HSE06 predicts that ordered Si0.5Ge0.125Sn0.375 (Cmm2, no. 35) ((001) plane strained biaxially by +1.5%) (remark: doubtful) has a calculated bandgap of 0.24 eV.
r²SCAN gives Ti2VC3 (Immm, no. 71) a λe-ph of 0.558 and a mean free path of electrons at 300 K of 4.423 nm.
SOGGA11 predicts that RuRhCdSn (F-43m) has a B0 of 152 GPa.
GGA-PBEsol gives Rb2NaLiS2 (P-4m2, no. 115) (remark: without LO-TO splitting) an ω_max(Γ) of 304 cm^-1.
GGA-PBEsol gives reidite (ZrSiO4) (I41/a) (remark: without LO-TO splitting) an ω_max(Γ) of 869 cm^-1. Experiment gives it a highest zone-centre phonon of 887 cm⁻¹ (298 K, Raman).
rVV10 gives Cu2SnBr6 (R-3, no. 148) a B0 of 21 GPa.
HSE06 predicts that ScTi2InC (P4/mmm, no. 123) has an elastic tensor component C33 of 295.6 GPa, an elastic tensor component C44 of 94.27 GPa, a νH of 0.198, a longitudinal sound speed in the polycrystalline material of 7.182 km s⁻¹, a polycrystalline transverse sound velocity of 4.408 km s⁻¹ and a θD from the mean sound velocity of 574.2 K.
MACE-MPA-0 (machine-learned potential) gives Cr2Mn3Al (P4/mmm, no. 123) ((001) plane strained biaxially by -1.5%) a strain energy per atom of 4.976 meV/atom and an average of the two in-plane principal stresses (tension taken as positive) of -4.505 GPa.
r²SCAN gives Ni2CuIn (P4/mmm, no. 123) (remark: without LO-TO splitting) an ω_max(Γ) of 247 cm^-1.
mBJ gives TaMnCoAl (F-43m, no. 216) (pressurized to 1.5 GPa) a calculated bandgap of 0.60 eV.
GGA-PBEsol gives Re3Si (Pm-3n, no. 223) a DOS near EF (about ±0.2 eV) of 0.927 states/eV per atom.
HSE06 predicts that Hf4SeS (P-6m2) (remark: doubtful: it includes the strain energy of another functional's geometry) has an E_form of -1.06 eV atom⁻¹.
OFR2 predicts that PdAg3N (Pm-3m, no. 221) has an E_form of 0.43 eV atom⁻¹.
r²SCAN predicts that In4BSb5 (Imm2, no. 44) (+1% biaxial strain in (001), no Poisson relaxation) has a lowest zone-center optical phonon frequency (negative if imaginary) of 37.07 cm^-1.
PET-OMat-S+D3(BJ) (machine-learned potential) predicts that zinc-blende CaTe (pressurized to 1.5 GPa) has a cell volume per atom of 40.9 Å³ per atom. Experiment gives CaTe (Fm-3m) at ambient pressure a volume of 31.93 Å³/atom (diffraction).
r²SCAN predicts that CaMoB4 (P6/mmm, no. 191) has a mean free path of electrons at 300 K of 11.08 nm.